Ta4Cr, (100)-oriented slab, around 7 Å thick, {210} surface in the parent cubic setting; PBEsol; work function 4.0 eV
hexagonal HfIrIn(10-10) surface in P-62m, 15.5 Å thick film; r2SCAN; work function 4.2 eV
FePd5, (010)-oriented slab, film thickness ~11 Å; BEEF-vdW; work function 5.1 eV
tetragonal PdAg2(001) surface in I4/mmm, 5.9 Å thick film; SCAN+rVV10 (remark: doubtful); work function 4.4 eV
rhombohedral Ba2Pt6GaAs(11-20) surface in R-3m, 13.4 Å thick film; PBEsol; work function 4.4 eV
Ba6Mg5Ag in Cmmm, (010) surface, 9.0 Å film; AM05; work function 1.4 eV
tetragonal Ti2Ag3(110) surface in P4/nmm, 4.7 Å thick film; PBEsol; work function 4.3 eV
tetragonal Ti3In(100) surface in I4/mmm, 6.0 Å thick film; vdW-DF3-opt2; work function 4.1 eV
anti-CdCl2-type Y2C(10-11) surface, 9.1 Å thick film; PBEsol; work function 2.8 eV; vs lab value: Y2C (R-3m): work function 2.9 eV (polycrystal, photoelectron spectroscopy)
CaSn2Se3 in C2/m, (010) surface, 6.3 Å film; r2SCAN+rVV10; work function 4.8 eV
monoclinic TiV6Mn2(100) surface in C2/m, 4.4 Å thick film; r2SCAN+rVV10 (remark: doubtful); work function 3.7 eV
tetragonal MoNi8(100) surface in I4/mmm, 14.9 Å thick film; r2SCAN (remark: doubtful: the cells may be in different spin or electronic states, so their differences needn't come from the stated change); work function 4.8 eV
orthorhombic Y3Pd(100) surface in Pnma, 3.5 Å thick film; LDA; work function 2.0 eV
trigonal Hf2NiCu3Ga2(11-20) surface in P3m1, 10.3 Å thick film; r2SCAN+rVV10; work function 4.7 eV
tetragonal CoPd4Al5(110) surface in P4/mmm, 4.2 Å thick film; HISS (remark: doubtful); work function 4.8 eV
tetragonal Ta4FeZn(101) surface in P4/mcc, 5.8 Å thick film; PBEsol; work function 4.4 eV
orthorhombic Zn2ZrGe2(100) surface in Cmcm, 7.6 Å thick film; SG4; work function 4.4 eV
tetragonal VRh4Pt4(100) surface in I4/mmm, 8.1 Å thick film; HSE06; work function 4.4 eV
CV2, (110) film, about 7 Å thick, with Cr for the outermost V; PBEsol; work function 3.7 eV
tetragonal Hf4PdCu(110) surface in P4/mmm, 4.5 Å thick film; r2SCAN+D3(BJ)-ATM; work function 3.9 eV
LaAgSb2 in P4/nmm, (100) surface, 4.4 Å film; r2SCAN; work function 4.4 eV
tetragonal RuAl3(100) surface in P42/mnm, 9.7 Å thick film; r2SCAN; work function 4.1 eV
cubic TaCoCuAl(110) surface in F-43m, 8.4 Å thick film; r2SCAN; work function 4.7 eV
tetragonal BaPdSiGe2(100) surface in I4mm, 4.5 Å thick film; LDA; work function 3.8 eV
marcasite-type RuN2(001) surface, 4.0 Å thick film; r2SCAN; work function 3.7 eV
cubic Fr2NbBr6(110) surface in Fm-3m, 15.2 Å thick film; HISS; work function 4.7 eV
TaSe2, 2D sheet; BEEF-vdW; work function 5.7 eV
orthorhombic MgRh3In2(010) surface in Cmmm, 13.4 Å thick film; r2SCAN; work function 4.4 eV
hexagonal SrZnGa(11-20) surface in P63/mmc, 6.8 Å thick film; HISS+SOC; work function 3.2 eV
tetragonal YScTe(100) surface in P4/nmm, 8.4 Å thick film; HSE06; work function 3.4 eV
tetragonal Ta5Mo4(100) surface in I4/mmm, 4.8 Å thick film; HSE06; work function 3.6 eV
tetragonal SrMn2C2(100) surface in I4/mmm, 7.1 Å thick film; optPBE-vdW (remark: doubtful); work function 4.1 eV